Computed values

Within mBEEF, ZrBi (P213) is found to have a cell volume per atom of 24 Å3/atom. Experimentally, ZrBi (Cmcm) has a volume of 24.80 Å³/atom (293 K, diffraction). Zr3Se2 (I4/mmm) was studied in GFN1-xTB (tight binding) (remark: doubtful: it relaxed to a cell whose proportions differ from the given one's by over 8%), where its bulk modulus B0 equals 42 GPa. Within DFT (r2SCAN), MnCo4Te6 (R-3) (under biaxial strain of -2% in the (0001) plane) (remark: not the ground state; doubtful) is found to have a cell volume per atom of 20 Å3/atom. Sc2ZnSb4 (P-4m2) (under biaxial strain of +1.6% in the (001) plane) was studied in DFT (r2SCAN), where its strain along the (001) plane normal equals -2.295 %. RbAg2AuS2 (C2/m) (C2/m ordering, 33% unlike pairs) was studied in hybrid DFT (HSE06), where its calculated Eg equals 2.7 eV. C3Si (Pmma) ((001) biaxial strain, ε∥ = +4.5%, ε⊥ = 0) was studied in DFT (PBEsol), where its energy difference ΔE with respect to the unstrained lattice equals 62.13 meV atom⁻¹ and its half-trace of the in-plane stress tensor (compression negative) equals 25.39 GPa. Co2IrNi3Ga2 (P-4m2) was studied in hybrid DFT (HSE06), where its DOS within ~0.2 eV of EF equals 0.308 states/eV per atom, its spin polarization P close to the Fermi level equals -24.93 % and its maximum local spin moment equals 2.090 μB. Within hybrid DFT (HSE06), wurtsalt ZnZrN2 is found to have a calculated Eg of 3.2 eV. Within BLYP, UWB4 (Cmmm) (remark: doubtful) is found to have a maximum local spin moment of 0.807 μB. SnGe2SSe5 (Cm) (under biaxial strain of +0.8% in the (001) plane) was studied in rev-vdW-DF2 (remark: doubtful: the gap is so narrow that the bands may be crossed or inverted), where its calculated Eg equals 0.0 eV. NbVRu4Zn2 (P4/mmm) (ε_[110] = +1%, uniaxial) was studied in DFT (PBEsol), where its cell volume per atom equals 14 Å3/atom. Cu2MnTiS4 (Fmm2) was studied in HISS, where its CBM effective mass equals 0.82 m_0. Within r2SCAN+rVV10, Ge2Sn3ZnO6 (P4mm) (at 2 GPa) is found to have a CBM effective mass of 0.35 m_0. K2NiF4-type rubidium tetrafluorozincate was studied in hybrid DFT (HSE06), where its calculated Eg equals 6.7 eV. TiSeHBr (R3m) was studied in r2SCAN+D3(BJ), where its cell volume per atom equals 17 Å3/atom. Within DFT (PBEsol), SrMg2Ag (Cmcm) is found to have a calculated Eg of 0.0 eV. Within vdW-DF-cx, Hf2Mn (I4/mmm) is found to have a bulk modulus B0 of 142 GPa. Ta2SnO6 (C2/c) (-3% biaxial strain in the (010) plane) was studied in GLLB-SC (remark: doubtful), where its CBM effective mass equals 2.01 m_0. Within DFT (r2SCAN), Pb7SSe4Te2 (R-3m) (-0.8% uniaxial strain along [11-20]) is found to have a unit cell dimension c of 75.97 Å, a ρ of 8.007 g cm⁻³, a mean distance to the closest neighbouring atom of 3.094 Å, a minimum distance from Pb to its nearest neighbors of 3.019 Å, a largest Pb–ligand distance in the first coordination shell of 3.232 Å and an average strain perpendicular to the loading direction of 0.254 %. TaNbRu3 (Cmcm) was studied in DFT (PBEsol), where its cell volume per atom equals 15 Å3/atom. Na5AuAs2 (R-3m) was studied in DFT (PBEsol), where its minimum optical phonon frequency ω_min at the Γ point (imaginary modes negative) equals 50.17 cm-1. anti-Ruddlesden–Popper Ca4Bi2O ([001]–[100] shear strain: +3.6%) was studied in DFT (r2SCAN), where its CBM effective mass equals 0.24 m_0. Within MACE-MPA-0 (machine-learned potential), Li2CdGeS3Te (Cm) is found to have an E_form of -0.7 eV per atom. Within PET-OMat-S (machine-learned potential), Ti3GaC (Pm-3m) is found to have a bulk modulus B0 of 149 GPa.